{"formula": "KRa2Nb3O10", "sg": "Cmcm", "xc": "HSE06 hybrid DFT", "total magnetic moment per atom [μB/atom]": 0.00}
{"formula": "Cs2LiAlF6", "sg": "R-3m", "xc": "r2SCAN meta-GGA", "formation energy from the elements [eV atom⁻¹]": -3.44}
{"formula": "LiMn3Fe2S6", "sg": "C2", "xc": "r2SCAN meta-GGA", "formation energy from the elements [eV atom⁻¹]": -0.96}
{"formula": "Hf3InB", "sg": "Pm-3m", "xc": "DFT (PBE)", "density ρ [g/cm³]": 11.24, "formation energy with respect to competing phases [meV atom⁻¹]": 32, "atomization energy per atom [eV atom⁻¹]": 5.93, "density of states at the Fermi level [per eV per atom]": 0.51}
{"formula": "SrO", "sg": "Pm", "observed": "SrO (rocksalt, Fm-3m): band gap 6.1 eV (powder, O K-edge XES and XAS)", "xc": "HSE06 hybrid DFT", "calculated band gap Eg [eV]": 2.22}
{"formula": "BeBO3", "sg": "P2/c", "xc": "DFT (PBE)", "volume [Å³ per atom]": 9.2}
{"formula": "NbCoAs", "sg": "Pnma", "xc": "DFT (PBE)", "formation energy from the elements [eV atom⁻¹]": -0.52}
{"formula": "BaReO4", "sg": "I41/a", "xc": "r2SCAN meta-GGA", "largest atomic magnetic moment [μ_B]": 0.31, "saturation magnetisation μ_0M_s [T]": 0.00, "min(E_non-FM) − EFM [meV per magnetic atom]": -2}
{"formula": "La2CuBr", "sg": "Fm-3m", "xc": "r2SCAN meta-GGA", "volume [Å³ per atom]": 26.1}
{"formula": "ScHf3Te2", "sg": "C2/m", "xc": "r2SCAN+rVV10", "calculated band gap Eg [eV]": 0.00}
{"formula": "Cs2NaP7", "sg": "P1", "xc": "HSE06 under pressure (with r2SCAN's cells and pressures)", "HSE06 band gap volume deformation potential [eV]": -0.75, "HSE06 volume deformation potential of the minimum direct band gap [eV]": -0.08}
{"formula": "Cs3KHgSe3", "sg": "Cc", "xc": "r2SCAN+rVV10", "density ρ [g/cm³]": 4.54, "atomization energy per atom [eV atom⁻¹]": 2.65}